tetragonal Ti3HfN4 (P4/mmm, No. 123), C substituting for N (next to 6 Ti), x_C = 12.5% by DFT (PBE) → density of states within about 0.4 eV of the Fermi level 0.383 states/eV per atom
tetragonal CrWNb2N2 (P4mm, No. 99), neutral Nb antisite on the W site, cell size N_atoms = 24 by PW91 → density of states within about 0.4 eV of the Fermi level 0.361 states/eV per atom
trigonal MoSSe (P-3m1, No. 164), free-standing 2D crystal, N = 5 layers by vdW-DF-cx → theoretical band gap 0.68 eV; vs experimental value: MoSSe (Janus 1H monolayer, P3m1): optical gap 1.75 eV (monolayer, 77 K, photoluminescence)
tetragonal Ba3GeO5 (I4/mcm, No. 140) by MACE-MPA-0 (machine-learned potential) → volume 18.2 Å³/atom
triclinic Al10CuTa (P-1, No. 2) by DFT (PBEsol) → lattice constant a 4.981 Å, lattice constant b 4.981 Å, lattice constant c 9.240 Å
Hf3C2N (C2/m), Ta substituting for Hf (site 1 of 2), 1 in 15 by DFT (PBEsol) → density of states within about 0.4 eV of the Fermi level 0.206 states/eV per atom
NbPb2 (P6222), Mo substituting for Nb, 11.1% Mo by DFT (r2SCAN) → lattice constant a 5.609 Å, lattice constant c 7.612 Å, mean distance from the doped site to its 10 nearest neighbours 3.123 Å, change in volume per atom -0.486 %
CrAsBr (P3m1), sheet, 2 layers by rev-vdW-DF2 (remark: doubtful) → electron affinity 5.06 eV
AuCu2I3 (P3m1), neutral Cu vacancy (site 2 of 4), 36-atom cell, from the pure elements by SevenNet-l3i5 (machine-learned potential) → formation energy -0.29 eV
cubic copper disulfide(0 0 1) slab (Pa-3, No. 205), 5.7 Å thick by DFT (r2SCAN) → surface energy 0.33 J/m2
rhombohedral Zn2Cd2MgS5 (R3m, No. 160), Te substituting for S (site 2 of 5), substitution level 1/20 by DFT-LDA (remark: doubtful: it includes the strain energy of another functional's geometry) → substitution energy 1.83 eV
tetragonal Au4Mn(1 1 0) slab (I4/m, No. 87), 9.1 Å thick by DFT (r2SCAN) → density of states within about 0.2 eV of the Fermi level 0.289 states/eV per atom, spin polarisation near the Fermi level -8.19 %, largest spin moment on one atom 4.234 μB
tetragonal niobium phosphide(1 1 0) slab (I4_1md, No. 109), 5.9 Å thick by DFT (PBE) → work function 3.89 eV
rock-salt HfN (Fm-3m), Sn substituting for Hf, 12.5% Sn by DFT (PBEsol) → lattice constant a 4.558 Å, mean distance from the doped site to its 6 nearest neighbours 2.383 Å, change in volume per atom 4.608 %
tetragonal InSc4N5 (I4/mmm, No. 139) by DFT (PBEsol) → bulk modulus 205 GPa
orthorhombic Ag2CuRh (Cmmm, No. 65) by PET-OMat-S (machine-learned potential) → transverse speed of sound in a polycrystal 2.017 km/s, elastic Debye temperature 271.6 K
BePbP2 (R3m) by DFT (PBEsol) → volume 20.7 Å³/atom
WMoSe4 (P-6m2), Sb substituting for W, 1 in 4 by r2SCAN+D3(BJ) → lattice constant a 3.392 Å, lattice constant c 12.86 Å, mean distance from the doped site to its 6 nearest neighbours 2.671 Å, change in volume per atom 4.241 %
α-PbO2-type germanium oxide(1 0 0) slab, 6.5 Å thick by HSE06@PBE → ionization energy 9.77 eV
rhombohedral Sb2STe2 (R3m, No. 160), free-standing 2D crystal, 1 layer thick by HSE03 (remark: doubtful) → electron affinity 3.90 eV
rock-salt silicon carbide(0 0 1) slab (Fm-3m, No. 225), 12.2 Å thick by PBE+D3 (remark: doubtful: it includes the strain energy of another functional's geometry) → surface energy 1.77 J/m2; vs experimental value: SiC (hexagonal, P63mc): mean surface energy 3 J/m²
cubic Cr2NiSe4 (Fd-3m, No. 227) by DFT (PBE) (remark: doubtful) → density of states within about 0.4 eV of the Fermi level 0.551 states/eV per atom, spin polarisation near the Fermi level 56.71 %, largest spin moment on one atom 2.780 μB
gold, (111)-oriented film, thickness ~7 Å, Ni replacing the outermost Au atoms by DFT (PBEsol) → density of states within about 0.2 eV of the Fermi level 2.172 states/eV per atom, spin polarisation near the Fermi level -81.27 %, largest spin moment on one atom 0.688 μB
orthorhombic silver(I) selenide (Cmcm, No. 63) by DFT (PBEsol) → volume 21.7 Å³/atom; vs experimental value: Ag2Se (P212121): volume 19.80 Å³/atom (diffraction)